First-principles data

Q: What does DFT (PBE) give for the (100) surface of Zn5S2Se2Te (I-4m2) (8.1 Å film)?
A: The surface energy is 0.29 J/m².

Q: What does DFT (PBE) give for Pb2SnO4 (P42/mbc)?
A: The lattice constant a is 8.924 Å and the lattice constant c is 6.481 Å.
In the lab, it shows a = 8.738 Å (tetragonal).

Q: What does DFT (r2SCAN) give for cubic GaN (remark: doubtful: it includes the strain energy of another functional's geometry)?
A: The formation energy is -0.60 eV per atom.
Experiment gives GaN (P63mc) a formation enthalpy of -37.7 kcal/mol (N2 equilibrium pressure).

Q: What does PET-OMAD-S (machine-learned potential) give for substitutional Ti on the Ta site in WTaSi₄ (C2/m) (site fraction 1/6)?
A: The substitution energy is -0.13 eV.

Q: What does DFT (LDA) give for Al substituting for Si in Si4Ge3C (P-43m) (25% Al)?
A: The density of states within about 0.4 eV of the Fermi level is 0.270 states/eV per atom.

Q: What does MACE-MPA-0 (machine-learned potential) give for Ga₄As₃P (P4̄3m)?
A: The volume is 22.9 Å³ per atom.

Q: What does PET-OMat-S (machine-learned potential) give for WZn₆TeN₈ (Pm)?
A: The bulk modulus is 133 GPa.

Task: estimate the HSE06@PBE result for a two-dimensional (2D) nanosheet of WSSe (R3m) (number of layers: 2).
Answer: calculated band gap 1.48 eV
Experimentally, WSSe (R3m) has an optical gap of 1.77 eV (film, 1 layer, 295 K, micro-photoluminescence peak).